Computed values

AgMnCl3 (R3c)
functional: r2SCAN
net magnetization: 0.0 Bohr magnetons per atom

LiSi2N3 (Cmc2_1)
functional: TASK
calculated band-gap energy: 6.7 eV
expt.: band gap 6.4 eV (powder)

RhTeI (P3m1)
functional: rev-vdW-DF2
ρ: 7.25 g cm⁻³
ΔE vs. competing phases: 25 meV atom⁻¹

FeCl2 (Cmc2_1)
functional: r2SCAN+U
E_f: -1.2 eV per atom
expt.: FeCl2 (R-3m): formation enthalpy -341.8 kJ/mol (298 K, review of thermochemical data)

Hg2Cl (I4/mmm)
functional: r2SCAN+rVV10
net magnetization: 0.0 Bohr magnetons per atom

SrZnBi2 (I4/mmm)
functional: r2SCAN+rVV10
ρ: 8.10 g cm⁻³
ΔE vs. competing phases: 17 meV atom⁻¹
E_coh per atom: 2.72 eV per atom
D(EF): 0.16 per eV per atom

RbMn2AsS (Cmcm)
functional: r2SCAN+rVV10
net magnetization: 0.0 Bohr magnetons per atom

guyanaite (CrO2H) (Pnnm)
functional: r2SCAN
rigidity modulus: 123 GPa
tensile modulus: 312 GPa

Ba2CrP2 (Ibam)
functional: r2SCAN+rVV10
E_f: -1.0 eV per atom

BaSeF (Cmce)
functional: HSE06
calculated band-gap energy: 2.0 eV

BaTiN2 (P4/nmm)
functional: r2SCAN+rVV10
E_f: -1.6 eV per atom

TiTa4As3P2 (P6_3/mmc)
functional: HSE06
calculated band-gap energy: 0.0 eV

NaMnP (P4/nmm)
functional: PBE
net magnetization: 0.0 Bohr magnetons per atom

BaLa2ZnO5 (I4/mcm)
functional: TASK
calculated band-gap energy: 4.4 eV
expt.: optical gap 4.7 eV (roughly, from a Tauc plot for an indirect gap, at an unstated temperature, by diffuse reflectance, on a powder)

ordered BSe0.5S0.5 (R3m)
functional: r2SCAN+rVV10
ρ: 3.67 g cm⁻³
ΔE vs. competing phases: 38 meV atom⁻¹
E_coh per atom: 4.90 eV per atom

ordered Ba0.5Ca0.5ReN2 (P4/mmm)
functional: r2SCAN
bulk modulus B: 145 GPa